DFT results

compound, symmetry, case, method, remark, result, measured
Ga3AsP2, Cmc21, -, B3LYP, -, calculated smallest direct gap 2.204 eV, -
Ca3Ti2O7, "I4/mmm, tetragonal", on the lattice of Sr3Ti2O7, r2SCAN meta-GGA, -, calculated smallest direct gap 2.663 eV, "unstrained Ca3Ti2O7 (Cmc21): band gap = 3.94 eV (single crystal, 300 K, optical absorption)"
AuSbO4, I-4, -, r2SCAN meta-GGA, doubtful: two programs disagree under PBEsol, calculated smallest direct gap 2.499 eV, -
CsHgInBr6, "P312, trigonal", on the lattice of CsHgInCl6, HSE06 hybrid DFT, -, calculated smallest direct gap 3.685 eV, -
MgGa2SiN4, "I-42m, tetragonal", -3% biaxial strain in the (001) plane, r2SCAN meta-GGA, -, calculated smallest direct gap 3.681 eV, -
β-TaNO, "P21/c, monoclinic", -, GGA-PBEsol, -, calculated smallest direct gap 2.118 eV, "smallest direct gap = 2.67 eV (powder, optical)"
BeZn2CdSeTe3, "Pm, monoclinic", at 4 GPa, HSE06 hybrid DFT, -, calculated smallest direct gap 1.920 eV, -
ordered In0.5Ga0.5AlO3, "R-3, rhombohedral", -1% uniaxial strain along [0001], GGA-PBEsol, -, calculated smallest direct gap 3.401 eV, -
CdPbSSe, "P-6m2, hexagonal", -, HISS+SOC, -, calculated smallest direct gap 1.110 eV, -
GaAl6P7, "I-4m2, tetragonal", -, DFT-LDA, -, calculated smallest direct gap 1.452 eV, -
zincblende MgTe, -, -, r2SCAN50, -, calculated smallest direct gap 5.525 eV, band gap = 3.6 eV
CuAlSiO4, Imma, -, LAK, -, calculated smallest direct gap 0.807 eV, -
Cd4Hg2STe5, "P3m1, trigonal", +2% biaxial strain in the (0001) plane, HSE06 hybrid DFT, -, "calculated smallest direct gap 0.493 eV; energy relative to the unstrained cell 6.229 meV/atom; mean in-plane stress, positive in tension 1.431 GPa", -
CuScCl4, "I-4, tetragonal", on the lattice of CuInCl4, DSH, -, calculated smallest direct gap 6.556 eV, -
Zr3SSe5, "P3m1, trigonal", +2% biaxial strain in the (0001) plane, HSE06+D3(BJ), -, "calculated smallest direct gap 1.365 eV; energy relative to the unstrained cell 8.529 meV/atom; mean in-plane stress, positive in tension 2.831 GPa", -
MgCu2Se2, "R-3m, rhombohedral", -, HSE12s, -, calculated smallest direct gap 1.588 eV, -
Zn6S5Se, "C222, orthorhombic", -, HSE06 hybrid DFT, -, calculated smallest direct gap 3.170 eV, -
ordered Cd0.5Zn0.5S, "P63mc, hexagonal", -, r2SCAN meta-GGA, -, calculated smallest direct gap 1.856 eV, -
ordered AlP0.2As0.6Sb0.2, "R3m, rhombohedral", -, AM05, -, calculated smallest direct gap 0.797 eV, -
GeO2, "Pa-3, cubic", -, r2SCAN meta-GGA, -, calculated smallest direct gap 1.848 eV, "GeO2 (rutile, P42/mnm): optical gap = 5.35 eV (direct-allowed transition)"
Ag2ZnTiTe4, "I-4, tetragonal", -, AM05, -, calculated smallest direct gap 0.867 eV, -
ordered Cd0.25Mg0.75S0.75Se0.25, "R3m, rhombohedral", -, HSE06 hybrid DFT, -, calculated smallest direct gap 3.257 eV, -
ZnV2O6, "C2, monoclinic", +5.4% shear strain between [010] and [001], GGA-PBEsol, -, calculated smallest direct gap 2.581 eV, "unstrained ZnV2O6 (C2/m): smallest direct gap = 2.6 eV (powder, diffuse reflectance)"
Al2GeSe, "I-42d, tetragonal", "+3% biaxial strain in the (001) plane, other dimensions held", DD-RSH-CAM, -, calculated smallest direct gap 1.849 eV, -
Ca3S2Te, "P-3m1, trigonal", "-2.25% biaxial strain in the (0001) plane, other dimensions held", DD-r2SCANH, -, calculated smallest direct gap 3.241 eV, -
SnGeSi4, "Imm2, orthorhombic", at 2 GPa, r2SCAN meta-GGA, -, calculated smallest direct gap 0.449 eV, -
MgCd3Zn2S6, "P3m1, trigonal", -, HSE06 hybrid DFT, -, calculated smallest direct gap 2.574 eV; hole mass (harmonic mean over directions) 0.576 m_e, -
ordered Mg0.5Hg0.5S, "R-3m, rhombohedral", -, GGA-PBEsol, -, calculated smallest direct gap 2.054 eV, -
spinel CdAl2O4, -, -, evGW0@r2SCAN, -, calculated smallest direct gap 5.181 eV, -
YCdInO4, "R3m, rhombohedral", -, rev-vdW-DF2, -, calculated smallest direct gap 0.992 eV, -
InSi2HS, "P3m1, trigonal", -, TASK, -, calculated smallest direct gap 2.687 eV, -
ordered Mg0.75Cd0.25O, "C2/m, monoclinic", on the lattice of Mg3ZnO4, DFT-LDA, -, calculated smallest direct gap 3.307 eV, -